formula; symmetry; system; measured; method; result
Ag3NbTe4; P-43m; at 300 K; -; r2SCAN+rVV10; "κ_lat 2.8 W/(m·K); lattice thermal conductivity without isotope scattering 2.8 W/(m·K); κ_lat (grain size 100 nm) 1.3 W/(m·K); lattice thermal diffusivity αL 2.2 mm²/s; constant-volume volumetric heat capacity ρc_v 1.26 MJ/(m³ K); heat-capacity-weighted anharmonic phonon linewidth as a percentage of frequency 2.3"
ZnVAsO6; P-31c; electrons; -; r2SCAN + spin-orbit coupling; "absolute Seebeck coefficient S(T = 900 K) at doping level N = 1e+18 cm⁻³ -756 uV/K; absolute Seebeck coefficient S(T = 900 K) at doping level N = 1e+19 cm⁻³ -559 uV/K; absolute Seebeck coefficient S(T = 900 K) at doping level N = 1e+20 cm⁻³ -364 uV/K; absolute Seebeck coefficient S(T = 900 K) at doping level N = 1e+21 cm⁻³ -189 uV/K"
příbramite (CuSbSe2); Pnma; -; formation enthalpy = -98.4 kJ/mol (at 298 K, by electromotive force measurements); r2SCAN+rVV10; E_f -0.25 eV/atom
BPS4; I222; at 300 K; -; r2SCAN+rVV10; "50% thermal conductivity accumulation frequency at 100 nm grain size 167 cm⁻¹; 90% thermal conductivity accumulation frequency at 100 nm grain size 289 cm⁻¹"
Mg₃SeS₂; #71; -; -; DFT-r2SCAN; maximum polar-mode LO frequency ωLO 384 cm⁻¹
orthorhombic niobyl phosphate; #62; -; -; DFT-r2SCAN; "distance to the convex hull 0.0 meV/atom; crystal binding energy relative to isolated atoms 6.12 eV/atom; volumetric mass density 3.31 g cm⁻³"
PdY₂BaO₅; #127; -; -; DFT-HSE06; "electronic part of the relative permittivity (εel) 4.63; refractive index n 2.15; n_max − n_min 0.104; below-gap reflectance 0.134; αel 16.3 Å³ per formula unit"
lanthanum selenite (La₂(SeO₃)₃); #62; -; -; DFT-r2SCAN; mass-specific isochoric heat capacity at 298 K 0.412 J g⁻¹ K⁻¹